DFT results

Q: What does PET-OMAD-S (machine-learned potential) give for Cd8S7Se [P3m1]?
A: The V/N is 25 Å^3/atom.

Q: What does PBE give for tetragonal Ba2ScVN4 [P4mm] (biaxial ε_∥ = -1.2%, (100) plane)?
A: The V/N is 16 Å^3/atom.

Task: estimate the PBEsol result for L12 Ni3Pd [Pm-3m].
Answer: V/N 12 Å^3/atom

In experiments on YTaO4 (P2/c), the volume is 12.21 Å³/atom (diffraction).
Task: estimate the LDA result for M'-YTaO4 [P2/c].
Answer: V/N 12 Å^3/atom

Task: estimate the SevenNet-l3i5 (machine-learned potential) result for rhombohedral ordered Sn0.5Si0.5C [R3m].
Answer: V/N 13 Å^3/atom

Experiment gives Mo (Im-3m) a volume of 15.58 Å³/atom (diffraction).
Q: What does PBE give for Mo [I4/mmm]?
A: The V/N is 16 Å^3/atom.

Task: estimate the PBE result for hexagonal ordered Hf0.5Zr0.5 [P-6m2].
Answer: V/N 23 Å^3/atom

Q: What does PBE give for RbB2C6 [Amm2]?
A: The V/N is 15 Å^3/atom.

Task: estimate the PET-OMat-S (machine-learned potential) result for tetragonal ordered Hf0.5Zr0.5GeO4 [P422].
Answer: V/N 11 Å^3/atom

Measurements on unstrained Nb5N6 (P63/mcm) find a volume of 11.02 Å³/atom (diffraction).
Task: estimate the PBEsol result for hexagonal Nb5N6 [P63/mcm] (biaxial ε_∥ = +1.5%, (0001) plane).
Answer: V/N 11 Å^3/atom

Task: estimate the GFN1-xTB (tight binding) result for Ti6CN5 [P2/m] (+3% uniaxial strain along [010]).
Answer: V/N 9 Å^3/atom

Task: estimate the PBEsol result for ReMoO6 [P4/mmm] (-2% uniaxial strain along [100]).
Answer: V/N 13 Å^3/atom